Simulation summary

1. SrCaAg2 (P4/mmm): PET-MAD-S 1.6 (machine-learned potential) G_VRH 15.72 GPa, VRH Young's modulus 41.47 GPa, C11 54.06 GPa, C12 29.21 GPa, C13 29.59 GPa, C33 60.36 GPa
2. (110)-oriented orthorhombic FeIrCo4 surface (Pmmm, orthorhombic), thickness t = 4.1 Å: r2SCAN (remark: not the ground state; doubtful: it includes the strain energy of another functional's geometry) surface energy 2.17 J m⁻²
3. monoclinic CsTaSBr4 (C2, monoclinic): PET-MAD-S 1.6 (machine-learned potential) bulk modulus K 11 GPa
4. La12PdAuIn4 (P-62m): HISS near-Fermi-level density of states (DOS, window half-width ≈ 0.4 eV) 1.005 states/eV per atom, G_VRH 16.38 GPa, VRH Young's modulus 42.87 GPa, C11 58.06 GPa, C12 23.08 GPa, C13 31.57 GPa
5. tetragonal Zr3AgZn2 (P4/mmm, tetragonal), substitutional Hf on the Zr site (13-fold site), 1 out of 12: WC (remark: doubtful: it includes the strain energy of another functional's geometry) energy of substitution 0.10 eV
6. rhombohedral RhSb3S8 (R-3m, rhombohedral), 2D sheet, 1-layer slab: r²SCAN+D3(BJ) ⟨dNN⟩ 2.474 Å, thickness excluding van der Waals radii 3.114 Å, lattice parameter along the a axis 7.226 Å
7. (010)-oriented monoclinic CoNi2Se4 surface (C2/m, monoclinic), thickness t = 5.4 Å: r2SCAN near-Fermi-level density of states (DOS, window half-width ≈ 0.2 eV) 0.276 states/eV per atom
8. (11-20)-oriented hexagonal RbLuO2 surface (P63/mmc, hexagonal), thickness t = 6.8 Å: HSE06 ⟨dNN⟩ 2.264 Å, film thickness t from the outermost nuclear positions 6.875 Å, minimum interatomic distance 2.059 Å
9. monoclinic V6Cr5Al (C2/m, monoclinic): r²SCAN-L near-Fermi-level density of states (DOS, window half-width ≈ 0.4 eV) 0.939 states/eV per atom
10. Hg3ZnS2Se2 (Pmm2): HSE06 calculated largest energy gap near the Fermi level 0.538 eV, calculated highest occupied to lowest unoccupied eigenvalue gap 0.538 eV
11. Heusler TiCu2Al: PBEsol near-Fermi-level density of states (DOS, window half-width ≈ 0.4 eV) 0.473 states/eV per atom
12. ScInN2 (Pmmm), neutral N vacancy (next to 6 Sc), 24-atom cell, from the pure elements: PET-OMAD-S (machine-learned potential) formation energy 4.14 eV
13. orthorhombic Ag3NbSe2Te2 (Cmm2, orthorhombic), substitutional Zn on the Ag site (site 2 of 2), 1 out of 12: SevenNet-0+D3(BJ) (machine-learned potential) energy of substitution -0.95 eV
14. triclinic Cs6Na2Pb7Sb (P1, triclinic), widely separated impurity pair: r²SCAN+rVV10 (remark: doubtful) pair interaction energy E_int (negative values indicate attraction) 0.106 eV
15. monoclinic Ga2Al4P3As3 (Cm, monoclinic), substitutional Si on the P site (site 3 of 3), 1 out of 6: HSE06 calculated largest energy gap near the Fermi level 1.576 eV, calculated highest occupied to lowest unoccupied eigenvalue gap 0.000 eV
16. monoclinic LiBaBO3 (P21/c, monoclinic), substitutional Zn on the B site, Zn doping level: 25%: PBEsol total spin moment per cell 0.999 μ_B, highest spin moment of any atom 0.262 μ_B
17. alpha-zinc orthovanadate, substitutional Ag on the Zn site (site 2 of 2), 1 out of 6: HSE12 calculated largest energy gap near the Fermi level 2.477 eV, calculated highest occupied to lowest unoccupied eigenvalue gap 2.477 eV, total spin moment per cell 1 μ_B, highest spin moment of any atom 0.573 μ_B [experiment: undoped Zn3V2O8 (Cmce): band gap 2.96 eV (powder, UV-vis absorption edge with integrating sphere)]
18. trigonal MgHfN2 (P3m1, trigonal): PBEsol calculated band-gap energy 2.33 eV
19. (100)-oriented triclinic Pb2AuI7 surface (P-1, triclinic), thickness t = 4.3 Å: r2SCAN ⟨dNN⟩ 2.816 Å, film thickness t from the outermost nuclear positions 3.917 Å, minimum interatomic distance 2.648 Å
20. monoclinic CaPb2Br6 (C2/m, monoclinic), 2D sheet, 1-layer slab: rVV10 CBM effective mass 0.45 m_e
21. cubic Ba3SiS5 (P-43m, cubic): PBEsol+D4 directional harmonic mean hole mass ⟨1/mh*⟩⁻¹ 0.889 m_e, G_VRH 15.92 GPa, VRH Young's modulus 42.82 GPa, C11 62.37 GPa, C12 37.82 GPa, C44 18.95 GPa
22. RbKSc2S4 (P-6m2), Ca substituting for Sc, 1 in 8: r2SCAN (remark: doubtful: the moment doesn't fit the electron count, so bands are partly filled on this k-mesh) total spin moment per cell 0.511 μ_B, highest spin moment of any atom 0.056 μ_B
23. NbMnFeAl (F-43m), (110) surface, 4.2 Å film: TASK work function φ 4.06 eV
24. In2PSb (P-1), neutral P vacancy (5-fold site), 36-atom cell, from the pure elements: r2SCAN formation energy 1.01 eV
25. cubic LiLuNiSn (F-43m, cubic): WC calculated largest energy gap near the Fermi level 0.431 eV, calculated highest occupied to lowest unoccupied eigenvalue gap 0.431 eV
26. tetragonal Y2HfN3 (I4/mmm, tetragonal): r2SCAN lattice parameter along the a axis 3.371 Å, lattice constant c 14.23 Å, theoretical density 8.180 g/cm3, ⟨dNN⟩ 2.291 Å, minimum interatomic distance 2.238 Å
27. NaRhSe2 (R-3m): LDA calculated largest energy gap near the Fermi level 0.426 eV, calculated highest occupied to lowest unoccupied eigenvalue gap 0.426 eV
28. monoclinic KRbNbBr2I4 (C2, monoclinic): PBEsol+DMFT largest persistent d-electron local moment in the paramagnet 0.975 μ_B, maximum instantaneous local moment of a d shell 1.722 μ_B
29. Ta3Co (Pm-3n), Au substituting for Co, 1 in 8: PBEsol near-Fermi-level density of states (DOS, window half-width ≈ 0.4 eV) 0.848 states/eV per atom
30. (100)-oriented orthorhombic Ca2LaIr surface (Pnma, orthorhombic), thickness t = 7.5 Å: HSE06 work function φ 2.60 eV
31. rhombohedral CdAl2SnO6 (R3, rhombohedral), neutral Cd vacancy defect, 40-atom simulation cell, with respect to the elemental phases: r2SCAN formation energy 5.87 eV
32. (11-20)-oriented hexagonal ScInAl surface (P-6m2, hexagonal), thickness t = 13.9 Å: r2SCAN near-Fermi-level density of states (DOS, window half-width ≈ 0.2 eV) 0.472 states/eV per atom